First-principles data

ZnSi5P (space group C2/m)
functional: r2SCAN+rVV10
E_f: -0.08 eV per atom

AlVO3 (space group R-3)
functional: r2SCAN+U+rVV10
remark: the magnetic order is undecided
net magnetic moment μ: 0.00 Bohr magnetons per atom

KSrSiTe3 (space group P21/c)
functional: HSE06 hybrid DFT
calculated electronic band gap: 2.67 eV

ZnSiP2 (space group P-4m2)
functional: r2SCAN meta-GGA
K_0: 94 GPa
lab value: ZnSiP2 (I-42d): bulk modulus = 97.5 GPa (powder)

K2Na4Ba3O6 (space group P-3m1)
functional: r2SCAN+rVV10
K_0: 49 GPa

Li2Co2Ga3 (space group I4/mmm)
functional: a learned potential, on slabs that it relaxed and DFT didn't
average surface energy of the equilibrium crystal shape from slabs relaxed with a machine-learned potential rather than DFT: 0.79 J/m2
Wulff area fraction of the main facet family from slabs relaxed with a machine-learning potential but not with DFT: 54 %
Wulff shape flatness (MLIP-relaxed slabs, no DFT relaxation): 2.51
Wulff shape elongation (MLIP-relaxed slabs, no DFT relaxation): 1
Wulff particle sphericity Ψ (surface slabs relaxed by a machine-learning force field, not DFT): 0.77

Lu3TaV7SiO24 (space group P1)
functional: HSE06 hybrid DFT
calculated E_g^dir: 2.42 eV
crystal density: 5.93 g/cm3
energy above the convex hull of competing phases: 82 meV/atom

Zn7Be24GeTe32 (space group P-43m)
functional: r2SCANh
volume per atom: 24.2 Å³/atom

VS2 (space group R-3m)
functional: r2SCAN+rVV10
crystal density: 2.72 g/cm3
energy above the convex hull of competing phases: 264 meV/atom
cohesive energy per atom: 4.50 eV per atom

HfTaN3 (space group Pnma)
functional: r2SCAN meta-GGA
K_0: 292 GPa

Ca2Th2Ge3 (space group P213), NM calculation
functional: r2SCAN meta-GGA
E_f: -0.75 eV per atom

Sr2Si3O8 (space group P21/c)
functional: r2SCAN meta-GGA
hole polaron level depth (ε_pol − E_VBM): 2.86 eV
hole self-trapping energy: 1.28 eV
O-centered hole polaron level depth: 2.86 eV